{"compound": "Nb₃TaSbN₃", "space_group": "Cm", "method": "PET-OMAD-S (machine-learned potential)", "volume per atom [A^3/atom]": 14.1}
{"compound": "TiCoSi", "space_group": "P4/nmm", "method": "r2SCAN meta-GGA", "volume per atom [A^3/atom]": 13.1}
{"compound": "rock salt NaF", "system": "biaxial ε_∥ = +1.5%, (111) plane", "method": "r2SCAN meta-GGA", "volume per atom [A^3/atom]": 12.2, "experiment": "unstrained NaF (Fm-3m): volume = 12.49 Å³/atom (341 K, diffraction)"}
{"compound": "GeC", "space_group": "P6̄m2", "system": "biaxial ε_∥ = -2%, (0001) plane", "method": "CHGNet 0.3.0 (machine-learned potential)", "volume per atom [A^3/atom]": 12.4}
{"compound": "Y3Ge2", "space_group": "R-3m", "method": "r2SCAN+D3(BJ)", "volume per atom [A^3/atom]": 29.8}
{"compound": "MgZn3O4", "space_group": "P-4m2", "method": "DFT (PBEsol)", "volume per atom [A^3/atom]": 11.8}
{"compound": "GaAg₅Ca", "space_group": "I4̄m2", "method": "HSE12s", "volume per atom [A^3/atom]": 19.8}
{"compound": "Al₂Y₃La₃C₂", "space_group": "Fmmm", "method": "r2SCAN meta-GGA", "volume per atom [A^3/atom]": 25.9}
{"compound": "VMgO₂", "space_group": "C2/m", "system": "uniaxial strain ∥ [100]: +2%", "method": "HSE06 hybrid DFT", "volume per atom [A^3/atom]": 9.7}
{"compound": "HfTiTa6Si4", "space_group": "Amm2", "method": "HSE06 hybrid DFT", "volume per atom [A^3/atom]": 16.2}
{"compound": "In₂Zn₂CdO₆", "space_group": "R3m", "method": "r2SCAN meta-GGA", "volume per atom [A^3/atom]": 13.4}
{"compound": "NiSi2", "space_group": "Fm-3m", "method": "DFT (PBEsol)", "volume per atom [A^3/atom]": 13.1, "experiment": "volume = 13.17 Å³/atom (diffraction)"}
{"compound": "ordered TaW₀.₅Mo₀.₅", "space_group": "Fm3̄m", "method": "DFT (PBEsol)", "volume per atom [A^3/atom]": 16.4}
{"compound": "HgCsF", "space_group": "P4/nmm", "method": "PET-MAD-S 1.6 (machine-learned potential)", "volume per atom [A^3/atom]": 29.2}
{"compound": "Sc₂SrO₄", "space_group": "Fd3̄m", "method": "PET-MAD-S 1.6 (machine-learned potential)", "volume per atom [A^3/atom]": 14.1}
{"compound": "ordered Al₀.₇₅In₀.₂₅N", "space_group": "P4̄3m", "method": "r2SCAN meta-GGA", "volume per atom [A^3/atom]": 11.6}
{"compound": "kesterite ZnCu₂GeS₄", "space_group": "I4̄", "system": "biaxial ε_∥ = +2%, (100) plane", "method": "PET-OMAD-S+D3(BJ) (machine-learned potential)", "volume per atom [A^3/atom]": 17.8}
{"compound": "Ca₃SeSiC₂", "space_group": "Cmmm", "method": "optB86b-vdW", "volume per atom [A^3/atom]": 24.8}
{"compound": "W2Al", "space_group": "P63/mmc", "method": "SevenNet-l3i5 (machine-learned potential)", "volume per atom [A^3/atom]": 15.3}
{"compound": "Al₂Sc₂YN₅", "space_group": "I4/mmm", "method": "SOGGA11", "volume per atom [A^3/atom]": 11.1}
{"compound": "SnSi3CGe3", "space_group": "Pmm2", "method": "DFT-LDA", "volume per atom [A^3/atom]": 19.2}
{"compound": "RuBa", "space_group": "P6₃/mmc", "method": "PET-OMAD-S (machine-learned potential)", "volume per atom [A^3/atom]": 29.0}
{"compound": "CdHg6Se7", "space_group": "R3m", "method": "PET-MAD-S 1.6 (machine-learned potential)", "volume per atom [A^3/atom]": 29.7}
{"compound": "BiNO₂F₆", "space_group": "Cmmm", "method": "rVV10", "volume per atom [A^3/atom]": 14.2}